SrC2 (C2/c): calculated and measured properties

Volume: calculated: DFT-r2SCAN 17.86 Å³/atom | experiment: 19.25 Å³/atom (diffraction)